Simulation summary

[HSE06] V2SiO4 [Pmma]: calculated band gap = 2.67 eV
[DD-r²SCANH] F2 K1 N1 O1 [Pnma]: Eg^dir − Eg (DD-r2SCANH) = 0.05 eV
[LDA] Ba3 Bi4 Hf4 K5 O24 [P4̄3m]: enthalpy of formation = -2.47 eV atom⁻¹
[r2SCAN] Ni18 Ta8 Zr1 [I4/mmm]: theoretical density = 12.24 g cm⁻³, ΔE vs. competing phases = 17 meV per atom, E_coh per atom = 5.99 eV atom⁻¹, electronic density of states at the Fermi level N(EF) = 0.38 per eV per atom
[the study of adsorption in HSE06+D4 (starting from r²SCAN's structures)] Co2Cr3O12 [Pbcn], (100) surface: CO adsorption energy (HSE06+D4) = -1.30 eV, H₂O adsorption energy (HSE06+D4) = -1.44 eV, HSE06+D4 adsorption energy difference (CO minus H₂O) = 0.14 eV
[r2SCAN] Mg2 Ni1 Sc1 [P4mm]: V/N = 18.9 Å³/atom
[r2SCAN] Os1 Sc2 Si2 [C2/m]: V/N = 17.2 Å³/atom
[rev-vdW-DF2] O1 Se1 Si1 [Pnma]: net magnetization = 0.00 μB per atom
[r2SCAN] Ca1 Fe1 Nb1 O6 Y1 [P2₁], neutral Vac_Nb, in the niobium-rich limit: energy of formation = 4.02 eV
[r2SCAN] Heusler Co2HfSn [Fm-3m]: incompressibility = 171 GPa
[r2SCAN] Mn1 Pa1 Ru2 [R3̄m]: enthalpy of formation = -0.38 eV atom⁻¹
[r²SCAN+rVV10] Sb1 Se2 [Cmc2₁]: enthalpy of formation = -0.24 eV atom⁻¹
[r2SCAN] Ag1 Al2 Li1 S4 [I4̄], (102)-oriented surface: surface energy γ = 0.69 J m⁻²
[RPBE] Fe13 Ga3 [Amm2], (100)-oriented surface: RPBE molecular adsorption energy of NH₃ = -0.25 eV
[r2SCAN] In2 Na1 Pd1 [Fm3̄m]: V/N = 19.6 Å³/atom
[r2SCAN] B1 Ge3 Nb5 [I4/mcm]: V/N = 16.0 Å³/atom
[r²SCAN+rVV10] Cs1 Ga1 Hf1 Si9 Te2 Ti4 Zr1 [Pm]: calculated band gap = 0.00 eV
[r²SCAN+rVV10] Be1 Cd1 S2 [P2₁2₁2₁]: theoretical density = 3.94 g cm⁻³, E_coh per atom = 3.77 eV atom⁻¹
[the study of a defect (r²SCAN+rVV10, against HSE06's band edges, with one trapped carrier's self-interaction removed)] Ag2 S3 Ti1 [P31m], Cl_S: E_form (mid-gap Fermi level, growth conditions favoring the defect) = 0.02 eV
[HSE06] Cr2SnF7 [P2]: calculated band gap = 0.00 eV
[r2SCAN] B2 K1 O6 Ta1 [Pa3̄]: enthalpy of formation = -2.72 eV atom⁻¹
[HSE06] BeScAlO4 [Pnma]: calculated direct band gap = 6.71 eV
[r2SCAN] N1 Pb1 Zr2 [P6₃/mmc]: shear modulus of elasticity = 62 GPa, elastic modulus (E) = 162 GPa
[r²SCAN+U] CuCr2O4 [I41/amd]: largest local moment = 2.40 Bohr magnetons, magnetisation μ0M = 0.82 T, energetic preference for ferromagnetism over the lowest-lying alternative ordering = 4 meV per magnetic atom; vs experiment: ordered moment = 2.61 μB (for Cr, the total of its ferrimagnetic and antiferromagnetic components, at 2 K, by neutron diffraction, on a powder), saturation moment per atom = 0.071 μB (tetragonally distorted normal spinel)